First-principles data

Calculations on K2ZnSe2 (space group Ibam) with DFT (LDA) yield a formation energy of -1.1 eV/atom. With DFT-r2SCAN, we obtain for ScAl2N3 (space group Imm2) a formation energy of -1.7 eV/atom. Calculations on MgPb2SnTe2S2 (space group P2/m) with DFT-HSE06 yield a volume of 28 Å³/atom. With AM05, we obtain for B2 BaTe ((001) biaxial strain, ε = -1.5%) a theoretical band gap of 0.6 eV. With MACE-MPA-0 (machine-learned potential), we obtain for indium gallium phosphide (InGa$_{4}$P$_{5}$) (space group R3m) (uniaxially strained by +2% along [0001], zero transverse strain) an energy relative to the unstrained cell of 3.881 meV/atom and a uniaxial stress, positive in tension of 2.779 GPa. With DFT-PBEsol, we obtain for SrAgAuGe2 (space group I-4m2) a lowest optical phonon at the zone centre (negative if imaginary) of 39.91 cm⁻¹. With DFT-PBEsol, we obtain for Al$_{3}$B$_{4}$N$_{7}$ (space group R3m) (at 5 GPa) a lowest optical phonon at the zone centre (negative if imaginary) of 108.3 cm⁻¹, a mean lattice thermal conductivity at 300 K of 71.10 W/(m K), a lattice thermal conductivity across the c axis at 300 K of 78.82 W/(m K), a lattice thermal conductivity along the c axis at 300 K of 55.65 W/(m K) and a mean lattice thermal conductivity at 300 K with a single isotope of each element of 73.44 W/(m K). Calculations on Pt$_{2}$PdSn intermetallic (space group Pmmm) (cell parameters taken from Pt$_{2}$PdAl) with DFT-r2SCAN yield a mean distance to the nearest neighbour of 2.714 Å and a mean distance from the Sn site to its 12 nearest neighbours of 2.748 Å. With SevenNet-l3i5 (machine-learned potential), we obtain for AlPTe$_{3}$Se (space group P1) (remark: without LO-TO splitting) a highest zone-center phonon frequency of 365 cm-1. Calculations on barium yttrium lutetium oxide (Ba$_{4}$YLu$_{3}$O$_{10}$) (space group C2) with r2SCAN+D3(BJ)-ATM yield a formation energy of -3.4 eV/atom. With HSE06+D3, we obtain for calcium aluminum sulfide (CaAl$_{2}$S$_{4}$) (space group R$\bar{3}$m) a theoretical smallest direct gap of 2.787 eV. Experimentally, CaAl2S4 (Fddd) has a band gap of 4.83 eV (single crystal, 13 K, optical absorption). Calculations on Zr4GaSi (space group I422) with HISS yield a theoretical band gap of 0.0 eV.